Simulation summary

SnMoS4 (P-6m2), under biaxial strain of +2% in the (0001) plane by LDA -> calculated bandgap energy 0.00 eV
ordered Ba0.5Sr0.5HfO3 (I-42m) by RPBE -> calculated bandgap energy 4.12 eV
silver chromite (AgCrO2) (C2/m), (100) biaxial strain, ε∥ = -3%, ε⊥ = 0 by optB88-vdW -> net magnetization 0.00 Bohr magnetons per atom
LaYCr2O6 (R3), +2% uniaxial strain along [0001] by PBE -> V/N 11.6 Å³ per atom
ordered Ga0.5In0.5N (Cm) by LDA -> D_calc 6.779 g/cm³, mean NN distance 1.981 Å, a-axis length 10.83 Å, b-axis length 6.658 Å, unit-cell parameter c 7.906 Å, conventional-cell β 133.0 deg
palladium silicide (Pd2Si) (Fm-3m), under biaxial strain of +0.5% in the (001) plane by PBE -> calculated bandgap energy 0.00 eV; vs experiment: unstrained Pd2Si (P-62m): band gap = 0 eV (a metal, no gap)
MnFe2 (Cmme), under biaxial strain of +0.8% in the (100) plane by PBEsol -> average DOS within approximately ±0.2 eV of the Fermi level 1.268 states/eV per atom, spin polarization ratio near the Fermi energy 47.64 %, maximum local spin moment 2.172 μB, E_strain 1.037 meV/atom, average in-plane stress (tensile positive) 2.060 GPa
YZnSi (P-62m) by PET-OMat-S (machine-learned potential) -> K0 81 GPa
ordered Ge0.25Si0.75 (R3m) by GW (G0W0@PBE) -> calculated bandgap energy 1.02 eV
LiBi8InTe14 (P2/m), -1.5% [010] uniaxial strain by PBE+D3(BJ) -> E_strain 1.131 meV/atom, uniaxial stress σ (positive in tension) -0.731 GPa
MnCoS (P-43m) by BLYP -> net magnetization 1.17 Bohr magnetons per atom
AlTaO4 (C2/m), -1.2% biaxial strain in the (001) plane by PBE0@PBE -> calculated bandgap energy 6.73 eV
PbNi3SnS2 (R-3m), +2.4% biaxial strain in the (0001) plane by SevenNet-l3i5 (machine-learned potential) -> E_strain 4.256 meV/atom, average in-plane stress (tensile positive) 1.669 GPa
cuprous chromite (CuCrO2) (C2/m), under uniaxial strain of +2.4% in the [001] direction, other dimensions fixed by PBEsol -> maximum local spin moment 2.663 μB, E_strain 8.068 meV/atom, uniaxial stress σ (positive in tension) 10.45 GPa; vs experiment: CuCrO2 (R-3m): ordered moment = 2.8 μB (for Cr, give or take 0.2, the largest moment of an elliptical helix, at 5 K, by neutron diffraction, on a single crystal)
HfSiN2O (Cc) by MACE-MPA-0 (machine-learned potential) -> V/N 15.2 Å³ per atom
fcc aluminum by PET-OMAD-S (machine-learned potential) -> polycrystalline shear modulus in the Voigt-Reuss-Hill approximation 37.25 GPa, isotropic Young's modulus in the Voigt–Reuss–Hill (VRH) scheme 96.98 GPa, stiffness matrix element C11 122.0 GPa, stiffness matrix element C12 61.32 GPa, stiffness matrix element C44 42.71 GPa; vs experiment: shear modulus = 25 GPa (fcc, 298 K), Young's modulus = 72 GPa (fcc, 293 K), C11 = 106.75 GPa (single crystal, 298 K), C12 = 60.41 GPa (single crystal, 298 K), C44 = 28.2 GPa (fcc, 298 K)